CsPb2Br5 (I4/mcm): calculated and measured properties

### Band gap
| source | value | notes |
|---|---|---|
| measured | 3.4 eV | optical gap, tetragonal layered, single crystal, UV-vis absorption |
| measured | 3.26 eV | optical gap, tetragonal, powder, UV-visible absorption spectroscopy |
| measured | 3.8 eV | optical gap, powder, diffuse reflectance onset |
| measured | 3.54 eV | optical gap, tetragonal layered, powder, solid-state electronic absorption |
| PBE | 2.98 eV | calculated |
| LDA | 2.85 eV | calculated |
| SCAN | 3.28 eV | calculated |
| HSE06@PBE | 3.83 eV | calculated |
| PBEsol+D3 | 2.89 eV | calculated |

### Lattice constant a
| source | value | notes |
|---|---|---|
| measured | 8.493 Å | layered tetragonal, single crystal, 300 K, single-crystal XRD |
| measured | 8.476 Å | powder XRD |
| measured | 8.48 Å | body-centered tetragonal, 300 K |
| LDA | 8.255 Å | calculated |

### Lattice constant c
| source | value | notes |
|---|---|---|
| measured | 15.197 Å | powder XRD |
| measured | 15.25 Å | body-centered tetragonal, 300 K |
| measured | 15.179 Å | layered tetragonal, single crystal, 300 K, single-crystal XRD |
| LDA | 14.54 Å | calculated |